MoNiCu (P$\bar{6}$m2, no. 187) by DFT (PBEsol) → a 4.101 Å, lattice parameter c 2.503 Å, density 9.939 g/cm^3, mean distance to the closest neighbouring atom 2.413 Å
BaAlGaSe$_4$ (Ama2, no. 40), +3% uniaxial strain along [001] by r2SCAN meta-GGA → a 11.41 Å, cell length b 11.35 Å, lattice parameter c 6.439 Å, density 4.381 g/cm^3, mean distance to the closest neighbouring atom 2.552 Å, minimum first-shell distance around Ga 2.417 Å
MgCdSe$_2$ (R3m, no. 160) by r2SCAN meta-GGA → a 4.275 Å, lattice parameter c 20.89 Å, density 4.439 g/cm^3, mean distance to the closest neighbouring atom 2.594 Å
Ga$_4$BAs$_5$ (R3m, no. 160) by r2SCAN meta-GGA → a 3.894 Å, lattice parameter c 47.86 Å, density 5.265 g/cm^3, mean distance to the closest neighbouring atom 2.335 Å, minimum first-shell distance around Ga 2.410 Å, longest Ga bond length in the first coordination shell 2.450 Å
TaInS$_2$ (P$\bar{6}$m2, no. 187), -1.2% uniaxial strain along [0001] by r2SCAN meta-GGA → a 3.314 Å, lattice parameter c 8.694 Å, density 7.225 g/cm^3, mean distance to the closest neighbouring atom 2.546 Å, minimum first-shell distance around In 2.799 Å, longest In bond length in the first coordination shell 2.799 Å
Pb$_8$SSe$_6$Te (Cmmm, no. 65) by r2SCAN meta-GGA → a 8.762 Å, cell length b 24.80 Å, lattice parameter c 4.380 Å, density 7.995 g/cm^3, mean distance to the closest neighbouring atom 3.071 Å
Ba$_2$ScAsO$_6$ (Fm$\bar{3}$m, no. 225) by r2SCAN meta-GGA → a 8.005 Å, density 6.352 g/cm^3, mean distance to the closest neighbouring atom 2.090 Å, average distance from O to its 2 nearest neighbors 2.001 Å
1T-NbTe2 (P-3m1), at 2 GPa by r2SCAN+D3(BJ) → a 3.654 Å, lattice parameter c 6.632 Å, density 7.539 g/cm^3, mean distance to the closest neighbouring atom 2.782 Å, minimum first-shell distance around Te 2.782 Å, longest Te bond length in the first coordination shell 2.782 Å [lab value: NbTe2 (P-3m1): a = 3.66 Å (nanostructure); NbTe2 (hexagonal) at ambient pressure: density 7.6 g/cm³ (298 K)]
CaZnGe (P6$_3$mc, no. 186), at 0.5 GPa by DFT (PBEsol) → a 4.327 Å, density 4.962 g/cm^3, mean distance to the closest neighbouring atom 2.684 Å, average of the 10 shortest interatomic distances from the Ge site 2.947 Å
In$_3$AlAs$_2$Sb$_2$ (Pmm2, no. 25), +1% uniaxial strain along [010] by r2SCAN meta-GGA → a 4.395 Å, cell length b 4.462 Å, lattice parameter c 12.37 Å, density 5.235 g/cm^3, mean distance to the closest neighbouring atom 2.669 Å, minimum first-shell distance around Sb 2.677 Å
Ta$_4$NbW (C2/m, no. 12), +1.6% biaxial strain in the (010) plane by r2SCAN meta-GGA → a 10.56 Å, cell length b 3.211 Å, lattice parameter c 6.683 Å, density 15.47 g/cm^3, mean distance to the closest neighbouring atom 2.810 Å, minimum first-shell distance around Nb 2.847 Å
Hf$_3$ZrNb$_2$N$_6$ (P$\bar{6}$m2, no. 187) by r2SCAN meta-GGA → a 3.084 Å, lattice parameter c 16.52 Å, density 10.94 g/cm^3, mean distance to the closest neighbouring atom 2.236 Å
Ga$_2$S$_2$Te (I4$_1$md, no. 109), +0.75% biaxial strain in the (110) plane by r2SCAN meta-GGA → a 7.148 Å, lattice parameter c 10.30 Å, density 4.178 g/cm^3, mean distance to the closest neighbouring atom 2.354 Å, minimum first-shell distance around Te 2.562 Å, longest Te bond length in the first coordination shell 2.562 Å
CdSn3Se4 (P4/mmm) by r2SCAN meta-GGA → a 4.215 Å, lattice parameter c 11.82 Å, density 6.203 g/cm^3, mean distance to the closest neighbouring atom 2.886 Å, minimum first-shell distance around Se 2.829 Å, longest Se bond length in the first coordination shell 3.080 Å
A15 Nb$_3$Ir by r2SCAN meta-GGA → a 5.147 Å, density 11.47 g/cm^3, mean distance to the closest neighbouring atom 2.649 Å, average distance from Ir to its 12 nearest neighbors 2.877 Å [lab value: a = 5.135 Å (experimental value quoted from ICSD 640833), density 11.52 g/cm³]
SrIn$_2$Se$_4$ (I422, no. 97) by r2SCAN meta-GGA → a 7.866 Å, lattice parameter c 6.712 Å, density 5.063 g/cm^3, mean distance to the closest neighbouring atom 2.713 Å, average distance from In to its 4 nearest neighbors 2.608 Å